Simulation summary

According to r²SCAN, NiCu<sub>5</sub>Ge<sub>2</sub> (113) (P4/mmm) (without spin polarization) has a work function of 4.7 eV.
According to r²SCAN, Hf<sub>2</sub>OsBi (P4/mmm) has a density of 14.84 g/cm³, a cohesive energy of 6.04 eV/atom and a states at Fermi level of 0.729 per eV per atom.
At the r²SCAN level, BeB<sub>10</sub>C<sub>4</sub> (001) (C2) (remark: may be polar) shows a surface energy of 2.4 J/m².
According to r²SCAN, MnSn (P63/mmc) has a formation energy of 0.0 eV per atom.
At the r²SCAN level, ReAlSi (I4mm) shows a bulk modulus of 224 GPa.
According to r²SCAN, Ba2MgMoO6 (Fm-3m) has a mean surface energy of the equilibrium shape of 1.12 J/m², a share of the equilibrium shape on its main form of face of 46 %, a flatness of the equilibrium shape of 1, an elongation of the equilibrium shape of 1, a sphericity of the equilibrium shape of 0.97 and a formation energy of a 5 nm particle of -2.776 eV per atom.
At the r²SCAN+rVV10 level, Na2Mg2OS2 (I4/mmm) shows a net magnetic moment of 0.0 μB per atom.
At the derived from HSE06, and from the study of doping limits (r²SCAN, against HSE06's band edges) level, MgSc<sub>8</sub>(SH)<sub>6</sub>Se<sub>2</sub>S<sub>8</sub> (C2) shows a span between the two doping limits of 0.53 eV.
According to r²SCAN+rVV10, CuInTe2 (I-42d) has a volume of 30 Å³ per atom. As measured, CuInTe2 (I-42d) has a volume of 29.33 Å³/atom (diffraction).
According to r²SCAN+rVV10, Zr<sub>8</sub>TiNbZn<sub>2</sub>Sb<sub>4</sub> (P4<sub>2</sub>/mcm) has a net magnetic moment of 0.0 μB per atom.
At the r²SCAN level, Zn<sub>3</sub>CoSe<sub>4</sub> (I-42m) shows a bulk modulus of 65 GPa.
At the r²SCAN level, columbite CuNb<sub>2</sub>O<sub>6</sub> shows a density of 5.64 g/cm³, an energy above competing phases of 6 meV/atom and a cohesive energy of 6.17 eV/atom. Experimentally, CuNb2O6 (phase not stated) has a density of 5.6 g/cm³.
At the r²SCAN level, SmGaN (P4/nmm) shows a bulk modulus of 124 GPa.
At the r²SCAN level, MgO (P3m1) shows a formation energy of -2.9 eV per atom. In the lab, MgO (Fm-3m) shows a formation enthalpy of -601.6 kJ/mol, or -3.118 eV/atom (298 K, microcrystal).
At the r²SCAN+D4 level, Al<sub>4</sub>Sb<sub>2</sub>Te<sub>3</sub> (Imm2) shows a bulk modulus of 37 GPa.
At the r²SCAN level, CaCu<sub>2</sub>Ga<sub>2</sub> (I4/mmm) shows a formation energy of -0.3 eV per atom.
At the r²SCAN level, OsSi<sub>4</sub>P<sub>4</sub> (P1) shows a shear modulus of 100 GPa and a Young's modulus of 242 GPa.
According to r²SCAN, Ta<sub>3</sub>C<sub>2</sub>S<sub>2</sub> (P-3m1) has a bulk modulus of 77 GPa.
At the RPBE level, ZrNi<sub>3</sub>P<sub>3</sub> (I4/mmm) shows an adsorption energy of H by RPBE of 0.13 eV.
At the r²SCAN level, Na<sub>7</sub>Mg<sub>8</sub>CdOF<sub>23</sub> (100) (Pm) shows a surface energy of 0.8 J/m².
At the r²SCAN+D4 level, Ti<sub>2</sub>Nb<sub>4</sub>N<sub>3</sub>Cl<sub>5</sub>F (P-1) shows a shear modulus of 18 GPa and a Young's modulus of 49 GPa.
According to r²SCAN+rVV10, ZnCrO<sub>4</sub> (Cmcm) has a formation energy of -1.8 eV per atom.
At the r²SCAN level, La2PdGa (Amm2) shows a volume of 27 Å³ per atom.
According to r²SCAN, Ti<sub>16</sub>N<sub>21</sub> (C2/m) has a density of 4.51 g/cm³, an energy above competing phases of 70 meV/atom, a cohesive energy of 6.40 eV/atom and a states at Fermi level of 0.12 per eV per atom.
At the r²SCAN level, CuGaSi<sub>2</sub>P<sub>4</sub> (Pc) shows a net magnetic moment of 0.0 μB per atom.
At the r²SCAN level, HeSc<sub>2</sub>Hf<sub>3</sub>N<sub>6</sub> (C2/m) shows a computed least direct gap of 1.49 eV.
According to r²SCAN, K<sub>2</sub>CuAs (100) (Cmcm) has an ionization potential of 1.6 eV.
According to r²SCAN, La<sub>4</sub>Pt<sub>6</sub>O<sub>19</sub> (I23) has a largest atomic moment of 0.13 μB, a magnetisation of 0.06 T and a size of the spin polarisation at Fermi level of 99 %.
According to r²SCAN+rVV10, KTaSe<sub>2</sub> (P6<sub>3</sub>/mmc) has a formation energy of -1.1 eV per atom.
At the r²SCAN level, La<sub>7</sub>TbBi<sub>7</sub>IO<sub>32</sub> (P1) shows a bulk modulus of 118 GPa.
At the r²SCAN level, BaLa<sub>47</sub>Ni<sub>15</sub>C (Cm) (remark: the magnetic order is undecided) shows a largest atomic moment of 0.08 μB, a magnetisation of 0.01 T and a size of the spin polarisation at Fermi level of 2 %.
According to HSEsol, Cs2AgBiBr6 (Fm-3m) has a computed band gap of 2.0 eV. When it is measured, the band gap is 2.3 eV (indirect).